Au (Im-3m), (111) surface, 13.1 Å film; EAM (force field); surface energy 1.15 J/m2; vs observed: Au (fcc, Fm-3m): mean surface energy 1.4 J/m² (solid surface tension)
Hf2CrN3 (P-3m1, No. 164), Hf-site Zr, doped with 25% zirconium; PW91; near-Fermi-level density of states (DOS, window half-width ≈ 0.4 eV) 0.323 states/eV per atom; spin polarisation near the Fermi level -11.07 %; net μ_spin per cell 3.987 Bohr magnetons; largest on-site spin moment 1.997 Bohr magnetons
CoNiSi2 (Pmn2_1, No. 31), (010) surface, 5.2 Å thick film; r2SCAN; near-Fermi-level density of states (DOS, window half-width ≈ 0.2 eV) 0.912 states/eV per atom
Sr4Ti2TaNbO12 (I4/mmm); PBE (remark: doubtful: it includes the strain energy of another functional's geometry); ΔE_mix vs. P4/mmm Sr2TiNbO6 and P4/mmm Sr2TiTaO6 -1.133 meV/atom
K2Y2SO3 (Pm, No. 6); MACE-MPA-0 (machine-learned potential); E_f -2.56 eV per atom
beta-quartz GeO2; HSEsol; theoretical E_gap 5.13 eV; vs observed: GeO2 (rutile, P42/mnm): band gap 4.68 eV
Hg4SeS3 (P-43m, No. 215); SevenNet-0 (machine-learned potential); volume 28.0 Å³/atom
RuCoNi (P2_1/m, No. 11); PBEsol; E_f 0.14 eV per atom
Sn3SiC4 (P-43m, No. 215); r2SCAN; theoretical E_gap 1.94 eV
InGa3Se2S2 (P3m1), neutral Se-on-S antisite (next to 3 In), 32-atom cell, from the pure elements; PBE+D3 (remark: doubtful: it includes the strain energy of another functional's geometry); ΔE_f 0.43 eV
Hf2Zr2C3N (R3m, No. 160), neutral C on the N site, 32 atoms/cell; PBEsol; mean radial shift ⟨Δr⟩ of the defect's first neighbours (negative if inward) -0.011 Å; largest displacement of a host atom 0.021 Å
BiSbTe3 (Cm), sheet, 1 layer; PBE+D3(BJ); EA 4.21 eV
Y2Sc3AlN6 (Cm); PBEsol; unit cell dimension a 10.62 Å; unit cell dimension b 3.198 Å; lattice parameter c 9.341 Å
InP (P4/nmm, No. 129); PET-MAD-S 1.6 (machine-learned potential); volume 22.5 Å³/atom; vs observed: InP (F-43m): volume 25.41 Å³/atom (diffraction)
wurtzite GaP, (11-20) surface, 7.8 Å thick film; PBEsol+D3(BJ); VBM depth below vacuum 5.54 eV; vs observed: GaP (F-43m): ionisation energy 5.86 eV
Ge2Si (C2/m, No. 12), (100) surface, slab thickness 17.8 Å, H-passivated; LDA; EA 3.48 eV
TiMoAl10 (R-3, No. 148), Al-site Sn (next to 9 Al and 3 Ti), 1/40 substitution; r2SCAN; near-Fermi-level density of states (DOS, window half-width ≈ 0.4 eV) 0.355 states/eV per atom
PtTe (R-3m, No. 166), (10-11) surface, 10.1 Å thick film; PW91; near-Fermi-level density of states (DOS, window half-width ≈ 0.2 eV) 0.575 states/eV per atom
SnGe2Si3N8 (Pm, No. 6), Ge-site Sb (site 1 of 2), 1/4 substitution; PBE; theoretical widest DOS gap near the Fermi level E_F 1.764 eV; theoretical energy of the lowest unoccupied state relative to the highest occupied state 0.000 eV
Pt6GeGaSi (P-6, No. 174); PET-MAD-S 1.6 (machine-learned potential) (remark: doubtful: the cell and its end members may not have kept one structure); ΔE_mix vs. P-6 Pt6GeSi2 and P-6 Pt6GeGa2 -21.52 meV/atom
BaSrC4N4S4 (C2, No. 5); LDA (remark: doubtful: it includes the strain energy of another functional's geometry); E_f -0.54 eV per atom
Sc3In4GaBAl3N12 (P3, No. 143); PBEsol; E_f -0.81 eV per atom
SiGe5C6 (P31m, No. 157), (10-10) surface, 14.3 Å thick film; LDA; EA 4.37 eV
Zr5Te4 (I4/m, No. 87), (110) surface, 15.2 Å thick film; r2SCAN; near-Fermi-level density of states (DOS, window half-width ≈ 0.2 eV) 0.560 states/eV per atom